Within PET-OMat-S+D3(BJ) (machine-learned potential), Ga2In2P3As in Cmm2 is found to have a K_0 of 69 GPa. A Ru substitutional on Ti in H-phase Ti2AlC (1 of 16 replaced) was studied in r²SCAN, where its electronic DOS in a window of about ±0.4 eV centered on the Fermi energy equals 0.428 states/eV per atom. a hexagonal PdSn(11-20) slab in P63/mmc (4.1 Å slab) was studied in r²SCAN, where its WF equals 4.7 eV. tetragonal Ni3PdSi4 in I4mm was studied in SevenNet-0 (machine-learned potential), where its E_form equals -0.4 eV atom⁻¹. Within r²SCAN, neutral antisite Bi on the Te sublattice in trigonal La3Bi2Te in P-3m1 (24-site supercell, all Δμ = 0 relative to the elemental phases) is found to have a defect formation energy of 1.0 eV. The neutral Mg vacancy in orthorhombic CsRbMgSn in Amm2 (32 atoms/cell) was studied in optB86b-vdW (remark: doubtful: the moment doesn't fit the electron count, so bands are partly filled on this k-mesh), where its net spin magnetic moment per cell equals 0.978 μ_B and its maximum atom-resolved spin moment equals 0.218 μ_B. monoclinic Au16CdCu11Zn4 in C2/m was studied in r²SCAN, where its a-axis lattice constant equals 11.63 Å, its b equals 11.65 Å and its length of lattice vector c equals 7.695 Å. A (11-20)-oriented film of LiSn3BiTe5 (thickness ≈ 9 Å, indices referred to the ordered cell, Ge substituted for the outermost Sn) was studied in GGA-PBEsol, where its VBM depth below vacuum equals 4.6 eV. Within PET-MAD-S 1.6 (machine-learned potential), cubic CaIrP in P213 is found to have an isotropic aggregate V_P of 4.356 km s⁻¹, a S-wave velocity of the polycrystalline material of 1.766 km s⁻¹ and a Debye temperature Θ_D from the average sound velocity of 220.6 K. Within MACE-MPA-0 (machine-learned potential), the neutral Au vacancy in monoclinic Cs4AuCuAs2 in C2/m (32-site supercell, all Δμ = 0 relative to the elemental phases) is found to have a defect formation energy of 1.3 eV. Within HSE, rhombohedral Ba3MoWO9 in R3c is found to have a crystal density of 6.654 g/cc, an avg. NN distance r_NN of 2.067 Å, an a-axis lattice constant of 10.14 Å, a length of lattice vector c of 14.05 Å, an average distance from W to its 3 nearest neighbors of 1.815 Å and an average distance from Mo to its 3 nearest neighbors of 1.778 Å. Within GGA-PBEsol, neutral antisite Ga on the La sublattice in tetragonal La2Rh4GaSn3 in P-4m2 (30-site supercell, all Δμ = 0 relative to the elemental phases) is found to have a defect formation energy of 2.3 eV. Neutral antisite Al on the Zr sublattice (14-fold site) in orthorhombic Zr3AlC in Cmcm (30 atoms/cell) was studied in GGA-PBEsol, where its electronic DOS in a window of about ±0.4 eV centered on the Fermi energy equals 0.703 states/eV per atom. Within HSE, tetragonal KCuH2 in I-42d is found to have a calculated electronic band gap of 3.5 eV. tetragonal BaIrRhSi2 in I-4m2 was studied in GGA-PBEsol, where its E_form equals -0.9 eV atom⁻¹. trigonal Mg6ZnAl in P3m1 was studied in r2SCAN+D4, where its electronic DOS in a window of about ±0.4 eV centered on the Fermi energy equals 0.364 states/eV per atom. tetragonal CsKHgTe in P4222 was studied in MACE-MPA-0 (machine-learned potential), where its V/N equals 41 Å³/atom. Within SevenNet-l3i5 (machine-learned potential), neutral antisite Mg on the Sr sublattice in cubic BaSrMgTaO6 in F-43m (40-site supercell, all Δμ = 0 relative to the elemental phases) is found to have a defect formation energy of 2.2 eV. A neutral In vacancy in Rh7In in Fm-3m (32-atom cell) was studied in LDA (VWN), where its electronic DOS in a window of about ±0.4 eV centered on the Fermi energy equals 1.207 states/eV per atom. Within r2SCAN+rVV10, a sheet of PbSnTe2 in Amm2 (3 layers) (remark: doubtful) is found to have a VBM depth below vacuum of 3.6 eV. Within PET-OMAD-S (machine-learned potential), the (001) surface of Pd4P in I41/a (8.3 Å film) is found to have a surface formation energy of 1.7 J/m². Within r²SCAN, the (11-20) surface of BaSrPd2P2 in P-3m1 (4.1 Å film) is found to have a surface formation energy of 0.9 J/m². Within SOGGA11, the neutral Pd vacancy (site 3 of 4) in tetragonal ZrPd9Sb2 in P4/mmm (24 atoms/cell) is found to have an electronic DOS in a window of about ±0.4 eV centered on the Fermi energy of 0.507 states/eV per atom. Within GGA-PBEsol, monoclinic Ba2SrTaO6 in C2/m (remark: without LO-TO splitting) is found to have a highest-frequency Γ mode without LO–TO splitting of 735 cm⁻¹. rhombohedral BaFe2P2O8 in R-3 was studied in LDA, where its maximum atom-resolved spin moment equals 3.572 μ_B. As measured, BaFe2P2O8 (R-3) has an ordered moment of 5 μB (for Fe, powder neutron diffraction). Within HSE, a tetragonal Co2NiAl5(100) slab in I4mm (5.9 Å slab) is found to have an electronic DOS in a window of about ±0.2 eV centered on the Fermi energy of 0.409 states/eV per atom. A Si substitutional on Sb in hexagonal Hf4C2SbTe in P-6m2 (1 of 4 replaced) was studied in GGA-PBEsol, where its substitution energy equals 0.3 eV. A P substitutional on C in monoclinic PbCO2Cl in C2/m (1 of 8 replaced) was studied in HSE (remark: doubtful: the cell's symmetry or starting geometry may have kept it from a lower structure), where its calculated widest DOS gap near the Fermi level E_F equals 2.309 eV, its calculated E_gap (HOMO-LUMO) equals 1.781 eV and its maximum atom-resolved spin moment equals 0.089 μ_B. monoclinic Si3GeC6 in Cm was studied in HSE (remark: doubtful: it includes the strain energy of another functional's geometry), where its enthalpy of mixing ΔH_mix from the Cm end members Si2C3 and Ge2C3 equals -9.101 meV per atom. a monoclinic BaAu2Al3(110) slab in C2/m (4.2 Å slab) was studied in GGA-PBEsol, where its surface formation energy equals 0.9 J/m². Within rVV10, a Sn substitutional on Zn (8-fold site) in hexagonal BaMg6Zn4 in P-6m2 (1 of 12 replaced) is found to have an electronic DOS in a window of about ±0.4 eV centered on the Fermi energy of 0.392 states/eV per atom. ScInCr2O8 in P-3m1 was studied in vdW-DF-cx, where its calculated electronic band gap equals 2.3 eV.